| Formula | Symmetry | System | Theory | Remark | Theoretical VBM–CBM gap [eV] | observed |
|---|---|---|---|---|---|---|
| monoclinic RhSi | No. 14 | - | PBE0 | - | 0.3 | - |
| Hg3Se2Br2 | C2/m | - | DFT-PBEsol | - | 1.2 | band gap 2.22 eV (direct) |
| SrBi2O6 | P-31m | - | r²SCAN0 | - | 4.1 | band gap 1.93 eV (PbSb2O6 type) |
| triclinic Na2Be4(B2O5)(BO3)2 | No. 1 | using the r²SCAN-relaxed structure | B3LYP | - | 7.2 | - |
| orthorhombic CsSnI3 | No. 62 | - | AM05 | it relaxed far from the starting structure | 0.6 | - |
| CsDyCdSe3 | Cmcm | - | HSE06+D3 | 4f levels left out | 3.0 | band gap 2.51 eV (single crystal, (001) face) |
| hexagonal RbSc(SeO3)2 | No. 186 | - | DFT-PBE | - | 4.2 | optical gap 4.9 eV (298 K, UV-vis diffuse reflectance) |
| cubic SrTiO3 | Pm-3m | - | DFT-HSE06 | - | 3.4 | band gap 3.2 eV (powder, photoelectrochemical photocurrent spectrum) |
| molybdite (MoO3) | - | using the r2SCAN-rVV10 relaxed structure | HISS | - | 3.9 | band gap 2.8 eV (powder, diffuse reflectance) |
| monoclinic Na3AlF6 | No. 14 | - | B3LYP | - | 9.3 | - |
| beta-SrCN2 | - | - | PBE0 | - | 5.1 | - |
| K3SbS4 | Cmc21 | - | SCAN | - | 2.6 | - |
| orthorhombic CsSc(SeO3)2 | No. 62 | - | DFT-PBEsol | - | 4.3 | optical gap 5.2 eV (298 K, UV-vis diffuse reflectance) |
| Cr3Si | Pm-3n | - | revPBE | - | 0.0 | band gap 0 eV (A15, metallic, no gap) |
| alpha-La2S3 | - | - | optB86b-vdW | - | 1.0 | La2S3 (phase not stated): band gap 2.7 eV |
| triclinic NbI5 | No. 2 | - | HSEsol | - | 1.4 | NbI5 (phase not stated): band gap 1.0 eV |